First-principles data

Within PBE, NaRbAu2 in Fm-3m is found to have a volume of 30.4 Å³ per atom.

Rb2Fe2Si2O7 in P-31m was studied in PBE+U, where its volume equals 12.6 Å³ per atom.

HfZrNb2Si4 in Pmmm was studied in PET-MAD-S 1.6 (machine-learned potential), where its volume equals 16.9 Å³ per atom.

In experiments on NaBr (Fm-3m), the volume is 26.64 Å³/atom (diffraction). rocksalt sodium bromide in Fm-3m was studied in r²SCAN, where its volume equals 26.1 Å³ per atom.

gallium(III) antimonide was studied in PBE, where its volume equals 30.0 Å³ per atom.

NiPd3Ge4 in Pm (+1.2% biaxial strain in the (001) plane) was studied in PBEsol, where its volume equals 15.3 Å³ per atom.

Within PBE, La2Ni17B3 in R-3m is found to have a volume of 12.3 Å³ per atom.

Experimentally, PbTe (Fm-3m) has a volume of 33.73 Å³/atom (diffraction). rocksalt lead monotelluride was studied in revPBE, where its volume equals 36.8 Å³ per atom.

HfTa2Si6 in C222 was studied in PBE, where its volume equals 15.1 Å³ per atom.

In experiments on CuAlO2 (R-3m), the volume is 10.04 Å³/atom (diffraction). delafossite copper aluminum dioxide in R-3m was studied in PET-OMat-S (machine-learned potential), where its volume equals 10.2 Å³ per atom.

Within CHGNet 0.3.0 (machine-learned potential), MnFePd3Ni3 in Pmmm (under an applied pressure of 1.5 GPa) is found to have a volume of 12.9 Å³ per atom.

CaTiAsBr in Pmm2 was studied in PBEsol, where its volume equals 22.4 Å³ per atom.

Measurements on GeO2 (P42/mnm) at ambient pressure find a volume of 9.20 Å³/atom (diffraction). Within optB86b-vdW, GeO2 in P41212 (at 4 GPa) is found to have a volume of 12.4 Å³ per atom.

Within r²SCAN, LaHfNO2 in I2_12_12_1 is found to have a volume of 13.8 Å³ per atom.

Experiment gives H2NiO2 (P-3m1) at ambient pressure a volume of 7.80 Å³/atom (293 K, diffraction). H2NiO2 in P-3m1 (under an applied pressure of 2 GPa) was studied in r²SCAN+rVV10, where its volume equals 7.2 Å³ per atom.

Within SevenNet-0 (machine-learned potential), TlH2F in P4/mmm is found to have a volume of 17.2 Å³ per atom.

YNbSi2 in Pmc2_1 was studied in PBE, where its volume equals 18.1 Å³ per atom.

Within PBEsol, HgMg4Te5 in I-4 is found to have a volume of 33.5 Å³ per atom.

WSb2 in Pnnm was studied in LDA, where its volume equals 22.4 Å³ per atom.

Cd2InGa3O8 in R-3m was studied in MACE-MPA-0 (machine-learned potential), where its volume equals 12.5 Å³ per atom.

In experiments on CdTe (F-43m), the volume is 34.01 Å³/atom (diffraction). wurtzite CdTe in P63mc was studied in PBE+D3(BJ), where its volume equals 34.6 Å³ per atom.

Mo3CrN4 in C2/m (under an applied pressure of 10 GPa) was studied in PBEsol, where its volume equals 9.1 Å³ per atom.

Within PBEsol, Pb3SnSeTe3 in P4/mmm (ε_[110] = +1%, uniaxial) is found to have a volume of 31.7 Å³ per atom.

Within PET-OMAD-S (machine-learned potential), SnGeSiN4 in I2_12_12_1 is found to have a volume of 11.8 Å³ per atom.